formula, symmetry, system, experimental value, functional, remark, result
gamma-Si3N4, Fd-3m, -, "a = 7.8 Å (γ, powder, X-ray diffraction)", rVV10, -, lattice parameter a 7.828 Å
ErPt2, Fd-3m, -, a = 7.575 Å (diffraction), AM05, -, lattice parameter a 7.542 Å
TbVO4, I41/amd, -, C66 = 13.1 GPa, LAK, -, elastic stiffness c33 315 GPa; elastic stiffness c44 47.7 GPa; elastic stiffness c66 19.4 GPa
CsPbI2Br, Pnma, -, "CsPbI2Br (P21/m): volume = 48.16 Å³/atom (295 K, diffraction)", LAK, -, volume 47.2 Å³/atom
calomel (HgCl), -, -, "formation enthalpy = -265.4 kJ/mol for Hg2Cl2 (calomel, 298.15 K)", PBE0, -, formation energy from the elements -0.67 eV atom⁻¹
Aurivillius-phase SrBi2Nb2O9, Cmc2_1, -, -, RPBE, without LO-TO splitting, highest-frequency Γ mode without LO–TO splitting 827 cm^-1
Ag2Nb(S2)(P2S6), Pnma, -, -, r2SCAN+D4, -, formation energy from the elements -0.49 eV atom⁻¹
AlAs, -, -, "Debye temperature = 417 K (cubic, 300 K)", HSE, -, Debye temperature θD 405 K
pyrite-type PtSb2, -, -, -, HSEsol, -, K0 135 GPa
VCl3, R-3, -, "VCl3 (R-3): band gap = 2.08 eV (film, 1 layer, 4.3 K, scanning tunnelling spectroscopy)", rVV10, -, theoretical bandgap 0.00 eV
rhombohedral BiI3, -, -, "optical gap = 1.73 eV (298 K, optical absorption)", vdW-DF-cx, -, theoretical bandgap 2.35 eV
marcasite-type OsP2, -, -, -, r²SCAN, -, E_coh 5.57 eV atom⁻¹
Nb3Au, Pm-3n, -, -, AM05, -, spin moment at the Nb site 0.00 Bohr magnetons
perite (PbBiO2Cl), -, r²SCAN-relaxed geometry, "optical gap = 2.45 eV (at an unstated temperature, by diffuse reflectance, on a powder)", HISS, -, theoretical minimum vertical gap between the valence and conduction bands 3.55 eV
CoBr2, P-3m1, -, a = 3.728 Å (CdI2 type), GGA-PBE, -, lattice parameter a 3.763 Å; lattice parameter c 7.009 Å
LiSrAl3N4, P-1, r²SCAN-relaxed geometry, -, "G0W0 from r2SCAN, plus r2SCAN's shift by spin-orbit coupling", -, theoretical minimum vertical gap between the valence and conduction bands 5.11 eV
orthorhombic perovskite TbScO3, -, -, "TbScO3 (Pnma): band gap = 5.61 eV (film, ellipsometry)", HSEsol, 4f levels left out, theoretical bandgap 6.37 eV
LaB6, Pm-3m, -, "C44 = 90.1 GPa (single crystal, 300 K, sound velocity)", optB88-vdW, -, elastic stiffness c33 468 GPa; elastic stiffness c44 91.2 GPa; elastic stiffness c66 91.2 GPa
RuIn3, P42/mnm, -, "a = 6.995, c = 7.236 Å (powder X-ray diffraction)", r2SCAN+rVV10, -, lattice parameter a 6.998 Å; lattice parameter c 7.251 Å
trirutile NiTa2O6, -, -, "ordered moment = 1.93 μB (for Ni, at 2 K, by neutron diffraction, on a powder)", vdW-DF2, -, spin moment at the Ni site 1.57 Bohr magnetons
rutile ZnF2, P4_2/mnm, -, -, r2SCAN+D3, the highest polar mode's, TO(Γ) frequency 397 cm^-1
Ba2BiFeS5, Pnma, -, "band gap = 1.28 eV (orthorhombic Pnma, powder, UV-vis-NIR absorption)", r2SCANh, -, theoretical bandgap 2.18 eV
Sr3Cr2O8, R-3m, -, "a = 5.572, c = 20.172 Å (trigonal R-3m, 300 K, powder XRD)", RPBE, -, lattice parameter a 5.734 Å; lattice parameter c 20.464 Å
Zr2SnC MAX phase, P63/mmc, -, "a = 3.358, c = 14.57 Å (211 MAX phase)", vdW-DF-cx, -, lattice parameter a 3.351 Å; lattice parameter c 14.542 Å